Simulation summary

Formula, Space group, Method, Result, experimental value
LuBiTe, P4/nmm, r2SCAN+rVV10, solar absorptance of a flat surface 48 %; plasmonic figure of merit −ε′/ε″ at 633 nm 0.00; optical reflectivity at a wavelength of 633 nm 41 %, -
LiZnN, F-43m, DFT-HSE06, E_form -0.30 eV atom⁻¹, "formation enthalpy = -0.475 eV/atom (powder, high-temperature oxide melt drop solution calorimetry)"